DFT results

Compound	Space group	Case	Functional	Result	measured
Mo2 Re2 S5 Se3	Cm	biaxially strained by +3.6% in the (100) plane	PBE+D3(BJ)	volume 18.8 Å³/atom	-
Heusler FeCo2Ge	Fm-3m	-	DFT-r2SCAN	net magnetization 1.50 μ_B/atom	saturation moment per atom 1.385 μB (full-Heusler)